Ca₂LaO₆Ta (R3̄)
functional: CAM-B3LYP
calculated largest spacing between adjacent energy levels near the Fermi level: 8.504 eV
calculated energy gap between occupied and unoccupied states: 8.504 eV

Bi₁₀Ge₃Se₂Te₂₁ (P3), well-separated dopants
functional: B3LYP
remark: doubtful
calculated largest spacing between adjacent energy levels near the Fermi level: 0.420 eV
calculated energy gap between occupied and unoccupied states: 0.420 eV

B-Nb2O5 (C2/c), Ca substituting for Nb, 1 in 8
functional: r²SCAN+D3(BJ)-ATM
calculated largest spacing between adjacent energy levels near the Fermi level: 1.495 eV
calculated energy gap between occupied and unoccupied states: 0.783 eV
experimental value: undoped Nb2O5 (U3O8 type): band gap = 3.3 eV

scheelite-type barium tungstate, Na_W, 1 in every 8 substituted
functional: hybrid DFT (HSE06)
remark: doubtful
calculated largest spacing between adjacent energy levels near the Fermi level: 2.466 eV

ordered Cd₀.₅Hg₀.₂₅Zn₀.₂₅Se (Amm2)
functional: GW (G₀W₀@r²SCAN)
calculated largest spacing between adjacent energy levels near the Fermi level: 0.734 eV
calculated energy gap between occupied and unoccupied states: 0.734 eV

CaP (calcium monophosphide) (P6̄2m), Sn_P (site 1 of 2), 1 in every 18 substituted
functional: M08-HX
remark: doubtful
calculated largest spacing between adjacent energy levels near the Fermi level: 1.725 eV
calculated energy gap between occupied and unoccupied states: 1.725 eV
net magnetic moment of the simulation cell (spin only): 1 μ_B

ordered Ga₀.₂Al₀.₈As₀.₂Sb₀.₈ (R3m), P_Sb (site 3 of 4), 1 in every 28 substituted
functional: HISS+SOC
calculated largest spacing between adjacent energy levels near the Fermi level: 0.562 eV
calculated energy gap between occupied and unoccupied states: 0.562 eV

BaHgSe2 (Pmc21)
functional: optB88-vdW
calculated largest spacing between adjacent energy levels near the Fermi level: 0.936 eV
calculated energy gap between occupied and unoccupied states: 0.936 eV
experimental value: band gap = 1.56 eV (optical diffuse reflectance spectroscopy)

AsO₂ (arsenic dioxide), P_O (site 1 of 3) in a sheet, 1 in every 16 substituted
functional: HSEsol
remark: doubtful
calculated largest spacing between adjacent energy levels near the Fermi level: 2.217 eV

CoO₆Sc₂Sn (R3)
functional: r²SCANh
calculated largest spacing between adjacent energy levels near the Fermi level: 3.496 eV
calculated energy gap between occupied and unoccupied states: 3.496 eV
max. atomic spin moment ms: 2.674 μ_B

Al₂N₃Sc (Cm), neutral V_N (site 1 of 6), periodic cell with 36 atoms
functional: B3LYP
remark: doubtful
calculated largest spacing between adjacent energy levels near the Fermi level: 1.688 eV

In₃SSe₂ (C2/m)
functional: RS-DDH
calculated largest spacing between adjacent energy levels near the Fermi level: 1.693 eV
calculated energy gap between occupied and unoccupied states: 1.693 eV